First-principles data

- ScYO₃ (R3̄c, No. 167): PBEsol volume 13.8 Å³ per atom
- cubic barium titanate (Pm3̄m, No. 221): PET-OMat-S (machine-learned potential) volume 13.1 Å³ per atom; vs measured: volume = 12.87 Å³/atom (diffraction)
- BaSrScNbO6 (P4/nmm): PET-OMAD-S (machine-learned potential) volume 13.5 Å³ per atom
- HfW₂MoN₄ (P3̄m1, No. 164), -1.2% biaxial strain in the (11-20) plane: PBEsol volume 10.1 Å³ per atom
- silver phosphate (C2/c, No. 15), -1% biaxial strain in the (010) plane: PET-OMat-S (machine-learned potential) volume 14.4 Å³ per atom; vs measured: unstrained Ag3PO4 (P-43n): volume = 13.68 Å³/atom (diffraction)
- zinc-blende NbN (F-43m): RPBE volume 13.7 Å³ per atom; vs measured: NbN (Fm-3m): volume = 10.57 Å³/atom (diffraction)
- Mo₃FeN₄ (P2/m, No. 10): PBE volume 9.8 Å³ per atom
- Sc4RuZnGa2 (R-3m): PET-OMAD-S (machine-learned potential) volume 17.5 Å³ per atom